Simulation summary

According to GGA-PBEsol, LaInO3 (space group P63/mmc) (remark: without LO-TO splitting) has a top optical phonon of 619 cm⁻¹.

At the PET-OMat-S (machine-learned potential) level, Mg2BiN (space group R-3m) (remark: without LO-TO splitting) shows a top optical phonon of 429 cm⁻¹.

At the r²SCAN level, BaCaLi2P2 (space group P-3m1) (remark: without LO-TO splitting) shows a top optical phonon of 409 cm⁻¹.

According to SevenNet-l3i5 (machine-learned potential), Ca2SiSe5 (space group Cm) (remark: without LO-TO splitting) has a top optical phonon of 459 cm⁻¹.

At the GGA-PBEsol level, Cd<sub>3</sub>Pb<sub>2</sub>SSe<sub>4</sub> (space group Imm2) (remark: without LO-TO splitting) shows a top optical phonon of 267 cm⁻¹.

According to SevenNet-0 (machine-learned potential), AsGa<sub>2</sub>In<sub>2</sub>P<sub>3</sub> (space group R3m) (remark: without LO-TO splitting) has a top optical phonon of 404 cm⁻¹.

According to r²SCAN, BiN<sub>3</sub>Nb<sub>3</sub>Ta (space group Cm) (remark: without LO-TO splitting) has a top optical phonon of 579 cm⁻¹.

At the GFN1-xTB (tight binding) level, In2Al2NP3 (space group Pmm2) (-3% uniaxial strain along [010]) (remark: without LO-TO splitting) shows a top optical phonon of 469 cm⁻¹.

At the GGA-PBEsol level, Ag2TiCl6 (space group R-3) (remark: without LO-TO splitting) shows a top optical phonon of 317 cm⁻¹.

According to MACE-MPA-0+D3(BJ) (machine-learned potential), kesterite Cu2ZnGeS4 (space group I-4) (-1.5% biaxial strain in the (110) plane) (remark: without LO-TO splitting) has a top optical phonon of 371 cm⁻¹.

At the r2SCAN+rVV10 level, MoSe<sub>2</sub> (space group P6<sub>3</sub>mc) (remark: without LO-TO splitting) shows a top optical phonon of 303 cm⁻¹. When MoSe2 (2H, P63/mmc) is measured, the highest zone-centre phonon is 353 cm⁻¹ (few layers, film, 2 layers, 300 K, confocal Raman).

At the r²SCAN level, RuGaGe (space group F-43m) (remark: without LO-TO splitting) shows a top optical phonon of 182 cm⁻¹.

At the rVV10 level, CO<sub>2</sub> (space group R-3c) (remark: without LO-TO splitting) shows a top optical phonon of 2312 cm⁻¹. Experimentally, CO2 (alpha-CO2 (cubic), Pa-3) has a highest zone-centre phonon of 2344 cm⁻¹ (film, 65 K, infrared transmission spectroscopy).

According to WC, HgS<sub>3</sub>Se<sub>3</sub>Zn<sub>5</sub> (space group P3m1) (remark: without LO-TO splitting) has a top optical phonon of 341 cm⁻¹.

According to PET-OMAD-S (machine-learned potential), CdHgSe<sub>4</sub>Zn<sub>2</sub> (space group P3m1) (+2.25% [11-20]/[1-100] shear strain) (remark: without LO-TO splitting) has a top optical phonon of 223 cm⁻¹.

According to r²SCAN, cubic CaO<sub>3</sub>Si perovskite (+4.5% isotropic strain within the (110) plane) (remark: without LO-TO splitting) has a top optical phonon of 704 cm⁻¹.

According to r2SCAN+D3(BJ), Cd6TeS5 (space group Cm) (remark: without LO-TO splitting) has a top optical phonon of 318 cm⁻¹.

At the PET-OMat-S (machine-learned potential) level, PtRhW (space group P4/nmm) (remark: without LO-TO splitting) shows a top optical phonon of 223 cm⁻¹.

At the r²SCAN level, rock-salt CTa (uniaxial strain ∥ [111]: +3%) (remark: without LO-TO splitting) shows a top optical phonon of 530 cm⁻¹.

According to GGA-PBEsol, ZrTiGe (space group I4/mmm) (remark: without LO-TO splitting) has a top optical phonon of 306 cm⁻¹.

At the GGA-PBEsol level, Ag<sub>3</sub>AuSe<sub>2</sub> (space group R32) (uniaxial strain ∥ [11-20]: -1%) (remark: without LO-TO splitting) shows a top optical phonon of 200 cm⁻¹.

At the GGA-PBEsol level, Ir<sub>3</sub>Mo<sub>4</sub>Pt (space group Fmm2) (remark: without LO-TO splitting) shows a top optical phonon of 238 cm⁻¹.

At the GGA-PBEsol level, Al<sub>2</sub>SSe (space group Pmn2<sub>1</sub>) (remark: without LO-TO splitting) shows a top optical phonon of 469 cm⁻¹.

At the GGA-PBEsol level, HgIn<sub>2</sub>SeTe<sub>3</sub> (space group P1) (remark: without LO-TO splitting) shows a top optical phonon of 192 cm⁻¹.

At the r²SCAN level, KSe<sub>2</sub>Y (space group P-3m1) (remark: without LO-TO splitting) shows a top optical phonon of 221 cm⁻¹.

According to HSE06, CuPSe (space group Pmn2<sub>1</sub>) (remark: without LO-TO splitting) has a top optical phonon of 416 cm⁻¹.

At the r²SCAN level, bct Si (space group I4/mmm) (at a pressure of 6 GPa) (remark: without LO-TO splitting) shows a top optical phonon of 582 cm⁻¹. When Si (diamond cubic, Fd-3m) at ambient pressure is measured, the highest zone-centre phonon is 520 cm⁻¹ (single crystal, micro-Raman).

According to GGA-PBEsol, Ta2RuAl (space group Immm) (remark: without LO-TO splitting) has a top optical phonon of 307 cm⁻¹.

According to r2SCAN+rVV10, 2H-Te<sub>2</sub>W (uniaxial strain ∥ [0001]: +2%) (remark: without LO-TO splitting) has a top optical phonon of 245 cm⁻¹.

At the PET-OMat-S (machine-learned potential) level, Ta2CrFe (space group Fm-3m) (+1% biaxial strain in the (001) plane) (remark: without LO-TO splitting) shows a top optical phonon of 276 cm⁻¹.

According to GGA-PBEsol, CrB-type GeY (+1.6% isotropic strain within the (001) plane) (remark: without LO-TO splitting) has a top optical phonon of 206 cm⁻¹.

According to SOGGA, Hf<sub>2</sub>InN (space group R-3m) (remark: without LO-TO splitting) has a top optical phonon of 556 cm⁻¹.